Simulation summary

Compound  Symmetry  System  Method  Remark  Result  observed
MnAu₂  I4/mmm, tetragonal  -  DFT (PBEsol)  -  V/N 16.0 Å³ per atom  -
BePbSTe  R3m, rhombohedral  -  DFT (LDA)  -  V/N 21.9 Å³ per atom  -
GeInSb₃Te₇  P3m1, trigonal  -  DFT (LDA)  -  near-Fermi-level density of states (DOS, window half-width ≈ 0.4 eV) 0.214 states/eV per atom  -
Cd4Se3Te  P3m1  +3% uniaxial strain along [0001]  bond-order (force field)  -  softest optical mode frequency at q = 0 (negative if unstable) 37.12 cm^-1  -
PtNiCu₂Al₄  Pmmm, orthorhombic  ε_biax = -2% in the (001) plane  DFT (PBE)  -  V/N 13.4 Å³ per atom  -
FeCoPtNi  Pmmm  -  PW91  -  calculated electronic band gap 0.00 eV  -
K2CdZnAs2  P-6m2  -  DFT (PBEsol)  without LO-TO splitting  top zone-centre optical mode 223 cm^-1  -
GaAlTe2  -  sheet, +0.8% biaxial strain in its plane  DFT (r2SCAN)  doubtful  CBM depth below vacuum 3.59 eV  -
Fe₂CoNi₅  Pmmm, orthorhombic  -  MEAM (force field)  -  softest optical mode frequency at q = 0 (negative if unstable) 148.5 cm^-1  -
gallium nitride  P6₃/mmc, hexagonal  at 1.5 GPa  mBJ  -  directionally averaged hole effective mass (harmonic mean) 2.005 m_e  GaN (hexagonal, P63mc) at ambient pressure: hole mass = 0.6 m_e (298 K)
Sb2FeGaO6  R3  -1.5% biaxial strain in the (0001) plane  DFT (PBE)  -  magnetization M 0.50 μB/atom  -
MgZn₃O₄  P3m1, trigonal  -0.8% [11̄00] uniaxial strain  WC  -  calculated electronic band gap 1.33 eV  MgZn3O4 (alloy, P63mc): band gap = 3.83 eV (film, optical absorption)
HfZrO₃Se  Pmm2, orthorhombic  -  DFT (PBEsol)  -  ΘD (elastic) 277.1 K  -
Sr2ScTaO6  C2/c  +1.5% biaxial strain in the (001) plane  MACE-MPA-0 (machine-learned potential)  -  E_strain 4.788 meV atom⁻¹; mean in-plane normal stress in the tension-positive convention 3.629 GPa  -
tantalum disilicide  Cmcm, orthorhombic  -  SevenNet-0 (machine-learned potential)  -  V/N 15.0 Å³ per atom  TaSi2 (P6422): volume = 14.47 Å³/atom (diffraction)
NiCuAl₂  P4/mmm, tetragonal  ε_biax = -2% in the (001) plane  revPBE  -  near-Fermi-level density of states (DOS, window half-width ≈ 0.2 eV) 0.222 states/eV per atom; mean carrier speed at the Fermi energy 8.853 10⁵ m/s  -